Computed values

lead carbonate (Pmmn) (at 2 GPa) was studied in revPBE0, where its calculated band gap E$_{g}$ equals 5.65 eV. Experimentally, PbCO3 (Pnma) at ambient pressure has a band gap of 4.4 eV.

Ge3 V1 Zr4 (I4/mcm) was studied in r2SCAN, where its E$_{f}$ equals -0.77 eV atom⁻¹.

Within LDA (VWN), orthorhombic TiPd martensite (-3.6% uniaxial strain along [100]) is found to have a N(E) within ~0.2 eV of E$_{F}$ of 1.217 states/eV per atom and a mean Fermi velocity ⟨v$_{F}$⟩ of 2.752 10⁵ m/s.

Cu1 Pd1 (Pmmn) (on the lattice of PdAg) was studied in HSE06, where its polycrystalline shear wave velocity equals 1.608 km/s and its θ$_{D}$ from elastic constants equals 211.0 K.

Fe6Co (R-3m) was studied in PBEsol, where its net magnetic moment μ equals 2.24 Bohr magnetons per atom.

Co5Pd4Ni (P3m1) (+2% uniaxial strain along [1-100]) was studied in PBEsol, where its lattice parameter along the a axis equals 2.649 Å, its lattice parameter c equals 20.67 Å, its ρ equals 10.44 g/cm³, its mean nearest-neighbor separation equals 2.499 Å, its d$_{min}$(Ni–first shell) equals 2.426 Å and its largest Ni–ligand distance in the first coordination shell equals 2.649 Å.

Within r2SCAN, Ag1 Au5 Sb4 Sn4 (P$\bar{1}$) is found to have an atomic volume of 24.5 Å^3/atom.

Tl3CdBi (P21/m) was studied in SevenNet-l3i5 (machine-learned potential), where its E$_{f}$ equals -0.01 eV atom⁻¹.

Within SevenNet-0 (machine-learned potential), Cu1 S4 Zn3 (P$\bar{4}$3m) is found to have a polycrystalline shear modulus in the Voigt-Reuss-Hill approximation of 25.48 GPa, a Young's modulus E in the Hill approximation of 68.58 GPa, a C$_{11}$ of 93.71 GPa, a C$_{12}$ of 64.28 GPa, a C$_{44}$ of 36.81 GPa and a VRH Poisson's ratio of 0.346.

La4 Pd3 Rh1 (P$\bar{1}$) (P1 order with 50% unlike pairs) was studied in PET-MAD-S 1.6 (machine-learned potential), where its atomic volume equals 24.6 Å^3/atom.

Ge4 Hf1 Ni4 Zr2 (Immm) was studied in PET-OMat-S (machine-learned potential), where its atomic volume equals 15.2 Å^3/atom.

Within PBEsol, C3 In1 N6 Y1 (Cm) is found to have an atomic volume of 12.1 Å^3/atom.

Within r2SCAN, LaAlP2O6 (R-3m) (at 5 GPa) is found to have an atomic volume of 11.1 Å^3/atom.

Within PBEsol, Al5 Cu2 Ni1 Rh2 (Cm) is found to have an atomic volume of 13.9 Å^3/atom.

Within PBEsol, Cr1 Mn4 Nb5 (P4/mmm) (-4.5% biaxial strain in the (001) plane) is found to have an ε$_{⊥}$ (normal to the (001) plane) of 3.463 %.

carbon monoxide (Pnma) (at 0.5 GPa) was studied in evGW0@PBEsol, where its calculated minimum vertical band gap equals 11.45 eV.

Within HSE06, O4 Sr3 Zn1 (Pm$\bar{3}$m) is found to have an atomic volume of 15.6 Å^3/atom.

Within r2SCAN+rVV10, B2 Ge1 Mg1 O6 (R$\bar{3}$) is found to have a calculated band gap E$_{g}$ of 5.42 eV.

Within r2SCAN, Ba3 Ge3 Pb2 Sb1 Sr3 (C2) (+2% biaxial strain in the (010) plane) is found to have a largest Ge–ligand distance in the first coordination shell of 2.929 Å and an ε$_{⊥}$ (normal to the (010) plane) of -1.252 %.

C3 Ga1 Nb4 (P6$_{3}$/mmc) was studied in PET-MAD-S 1.6 (machine-learned potential), where its bulk modulus equals 198 GPa.

Within r2SCAN, Rh1 Sn2 (Cmce) (-1% uniaxial strain along [100]) is found to have an atomic volume of 20.4 Å^3/atom. In the lab, unstrained Rh1 Sn2 (I4/mcm) shows a volume of 19.25 Å³/atom (diffraction).

Within HSE06, P3 Sb1 (R3) is found to have an onset energy of strong light absorption (abs. coeff. 10/μm) of 1.630 eV, a reflectivity R(λ = 589 nm) of 46.47 %, an optical constant n at 589 nm of 4.646, an absorption index k at 589 nm of 1.686, an optical constant n at 193 nm of 1.980 and an absorption index k at 193 nm of 2.688.

Within v2-sregTM, Ag2 In2 Se1 Te3 (Pc) is found to have a calculated band gap E$_{g}$ of 0.58 eV.

Pt1 S4 Se2 Ta2 (C2/m) (+1.2% uniaxial strain along [010]) was studied in rev-vdW-DF2, where its atomic volume equals 20.4 Å^3/atom.

NpTe (Fm-3m) was studied in PBEsol, where its net magnetic moment μ equals 2.21 Bohr magnetons per atom.

AgCN (R3m) (+1% biaxial strain in the (11-20) plane, other dimensions held) was studied in GLLB-SC, where its calculated band gap E$_{g}$ equals 6.10 eV.

ferric bromide (R$\bar{3}$) (at 0.5 GPa) was studied in LDA+U, where its largest atomic spin magnetic moment equals 3.876 μ_B. When FeBr3 (R-3) at ambient pressure is measured, the ordered moment is 4.9 μB (single crystal, for Fe, 4.8 K, single-crystal neutron diffraction).

Within LDA, Ir1 Li2 Mg1 (F$\bar{4}$3m) is found to have an atomic volume of 14.0 Å^3/atom.

Within LAK, Se8 Ti3 W1 (P$\bar{6}$m2) (remark: doubtful: it includes the strain energy of another functional's geometry) is found to have an E$_{f}$ of -0.89 eV atom⁻¹.

TiCu2 (Cmcm) was studied in PBEsol, where its atomic volume equals 12.8 Å^3/atom.

B2 Co5 (C2/c) was studied in vdW-DF, where its N(E) within ~0.4 eV of E$_{F}$ equals 1.042 states/eV per atom, its electron spin polarization in an energy window around E$_{F}$ equals -54.20 % and its largest atomic spin magnetic moment equals 1.127 μ_B.

Within LDA, Co1 Si2 V5 (P$\bar{4}$m2) (+1.2% uniaxial strain along [110]) is found to have a N(E) within ~0.2 eV of E$_{F}$ of 0.777 states/eV per atom.